Calculated properties

When Mg4BeSe2Te3 (Imm2) is calculated with HSEsol (remark: doubtful), the hole conductivity effective mass (directional harmonic mean) is 0.517 mₑ. As measured, unstrained MgO (Fm-3m) has an electronic permittivity of 3.01 (295 K, from oscillator fit to reflectance, infrared reflectance) and a refractive index of 1.74 (mean index). We ran r²SCAN on magnesium oxide (Fm-3m) (+3% shear strain between [001] and [110]) and found that its lowest zone-centre optic mode frequency (negative when imaginary) is 397.2 cm-1, its average high-frequency dielectric constant is 3.000 and its orientationally averaged refractive index in the long-wavelength limit is 1.732. When NaBC (P63/mmc) (-1.5% biaxial strain in the (0001) plane) is calculated with r²SCAN, the lattice strain Δd/d_0 of the (0001) planes is 0.065 %. We ran PBEsol on InGeGaTe3 (I4mm) and found that its polycrystalline shear modulus in the Voigt-Reuss-Hill approximation is 9.64 GPa, its E_VRH is 26.83 GPa, its stiffness matrix element C11 is 92.78 GPa, its stiffness matrix element C12 is 57.14 GPa, its stiffness matrix element C13 is 25.53 GPa and its stiffness matrix element C33 is 36.29 GPa. When TaPt5 (C2/m) (+3% biaxial strain in the (001) plane, other dimensions held) is calculated with MACE-MPA-0 (machine-learned potential), the lowest zone-centre optic mode frequency (negative when imaginary) is 67.38 cm-1. When 2H-BaNiO3 (P63/mmc) (-1.5% biaxial strain in the (10-10) plane) is calculated with r2SCAN+rVV10, the calculated bandgap is 1.63 eV. When In4BPAs4 (Imm2) is calculated with r²SCAN (remark: without LO-TO splitting), the ω_max(Γ) is 530 cm-1. We ran PBEsol on Ca2Pd4SiGeSb2 (Amm2) and found that its E_f is -0.75 eV per atom. When TaIrRhIn (I-4m2) is calculated with PBEsol, the volume is 15.8 Å^3/atom. When ordered Sn0.25Si0.25Ge0.5 (P3m1) is calculated with HSE06, the electronic DOS in a window of about ±0.2 eV centered on the Fermi energy is 0.014 states/eV per atom. In experiments on TiGe2 (Fddd), the volume is 15.97 Å³/atom (diffraction). We ran r2SCAN+SOC on C54 TiGe2 (Fddd) and found that its volume is 15.8 Å^3/atom. When SrPtAl (P-62m) is calculated with HSE12s, the lowest zone-centre optic mode frequency (negative when imaginary) is 41.80 cm-1. We ran PBEsol on HSE06 bands with spin–orbit coupling on LiAlS2 (P-4m2) and found that its directionally averaged electron mobility at room temperature is 86.87 cm² V⁻¹ s⁻¹, its basal-plane component of the electron mobility tensor at room temperature is 83.88 cm² V⁻¹ s⁻¹ and its c-axis electron mobility μ_n (300 K) is 92.87 cm² V⁻¹ s⁻¹. We ran r²SCAN on WNi8 (I4/mmm) (remark: without LO-TO splitting) and found that its ω_max(Γ) is 297 cm-1. When HfSn2S2Se4 (P3m1) is calculated with rVV10 (remark: doubtful: two programs disagree under rVV10), the hole conductivity effective mass (directional harmonic mean) is 0.877 mₑ. When ordered Mg0.2Cd0.8S (I-4m2) is calculated with PBEsol, the Debye temperature from elastic constants is 233.4 K. As measured, unstrained ZnTe (zinc blende, F-43m) has a highest zone-centre phonon of 177 cm⁻¹ (single crystal, 300 K, off-resonance Raman). We ran HSE06 on ZnTe (P6422) (+0.75% uniaxial strain along [0001]) (remark: without LO-TO splitting) and found that its ω_max(Γ) is 188 cm-1. When CaLa2Cu (P4/mmm) is calculated with PBEsol, the theoretical density is 5.121 g/cm3, the nearest-neighbor distance averaged over all atoms is 3.211 Å, the unit cell dimension a is 3.691 Å, the lattice constant c is 9.080 Å and the average of the 8 shortest interatomic distances from the Cu site is 3.051 Å. We ran r²SCAN on Ga2Al5As2Sb5 (R3m) (+2.4% uniaxial strain along [0001]) and found that its volume is 27.8 Å^3/atom. We ran HSE06+D3(BJ) on ZrSnS2Te2 (P3m1) and found that its volume is 25.3 Å^3/atom. When Ga2Si4O11 (P-1) is calculated with GW (G₀W₀@r2SCAN), the calculated bandgap is 6.71 eV. As measured, CF4 (C2/c) has a volume of 13.32 Å³/atom (diffraction). We ran BEEF-vdW on α-CF4 (C2/c) (remark: doubtful: the pseudopotential, basis or grid may have caused an error) and found that its volume is 13.2 Å^3/atom. When anticotunnite lithium oxide (-0.5% uniaxial strain along [010]) is calculated with HSE06, the calculated minimum vertical band gap is 7.559 eV. When ZrAu (P4/nmm) is calculated with rev-vdW-DF2, the electronic DOS in a window of about ±0.4 eV centered on the Fermi energy is 0.548 states/eV per atom.